Computed values

Within N12, Al₅As₂Bi₂N [R3m] is found to have a volume per atom of 22.8 A^3/atom. Within HSE06, BaCdNaP [P4/nmm] is found to have a volume per atom of 29.8 A^3/atom. Ga₄MnNi [P4/mmm] was studied in BEEF-vdW, where its volume per atom equals 15.3 A^3/atom. Within WC, Ca₃Se₄Sn [P4/mmm] is found to have a volume per atom of 25.7 A^3/atom. Ag₃Mg₄Ru [P4/mmm] was studied in PET-OMat-S (machine-learned potential), where its volume per atom equals 17.7 A^3/atom. Within PET-OMat-S (machine-learned potential), UMn2Ge2 [I4/mmm] is found to have a volume per atom of 16.5 A^3/atom. In the lab, UMn2Ge2 (I4/mmm) shows a volume of 17.12 Å³/atom (diffraction). Within rVV10, C₁₀H₃Br₂Cl₂IN₂ [P1] (at 1 GPa) is found to have a volume per atom of 15.3 A^3/atom. As measured, C10H3Br2Cl2IN2 (P1) at ambient pressure has a volume of 16.71 Å³/atom (110 K, diffraction). Within OFR2, wurtzite indium antimonide is found to have a volume per atom of 34.4 A^3/atom. In the lab, InSb (F-43m) shows a volume of 34.12 Å³/atom (diffraction). Within optPBE-vdW, wurtzite mercury telluride is found to have a volume per atom of 37.5 A^3/atom. Measurements on HgTe (F-43m) find a volume of 33.85 Å³/atom (diffraction). Within r²SCAN+rVV10, orthorhombic chromium monoboride is found to have a volume per atom of 8.2 A^3/atom. As measured, it has a volume of 8.50 Å³/atom (diffraction). Li2TeI6 [R-3] was studied in LDA, where its volume per atom equals 31.9 A^3/atom. Cd₄Mg₃Se₇ [R3m] was studied in HSE06, where its volume per atom equals 27.9 A^3/atom. Within optB88-vdW, AgBr₄Ca [I4/mcm] is found to have a volume per atom of 29.1 A^3/atom. Ruddlesden–Popper O₇Sr₃V₂ (at 3 GPa) was studied in PBEsol (remark: doubtful), where its volume per atom equals 11.9 A^3/atom. Within HSE06, CdMgSe₆Zn₄ [Cm] is found to have a volume per atom of 24.6 A^3/atom. Within MACE-MPA-0 (machine-learned potential), AgNi₄PdSn₈ [C2/m] is found to have a volume per atom of 20.2 A^3/atom. CGaMo₂ [R3̄m] was studied in HSE06, where its volume per atom equals 13.3 A^3/atom. Within rMS-RPBEl, CaAgBi [P63/mmc] is found to have a volume per atom of 28.1 A^3/atom. Ta3V2CN4 [P3m1] was studied in r²SCAN+SOC, where its volume per atom equals 10.1 A^3/atom. Within r²SCAN, Ni₄Ta₃ [I4/mmm] (+1.6% biaxial strain in the (110) plane) is found to have a volume per atom of 13.9 A^3/atom. CGe₅Si₈ [R3m] (-2% biaxial strain in the (0001) plane) was studied in r²SCAN, where its volume per atom equals 19.0 A^3/atom. Al₄RhRu₃ [Cmmm] was studied in r²SCAN, where its volume per atom equals 13.2 A^3/atom. tetragonal AuBr₃Cs perovskite [I4/mmm] (-2.4% biaxial strain in the (001) plane) was studied in PBEsol, where its volume per atom equals 31.6 A^3/atom. Cd₂HgSn₂Te₅ [P1̄] (P-1 order with 56% unlike pairs) was studied in PBEsol, where its volume per atom equals 28.4 A^3/atom.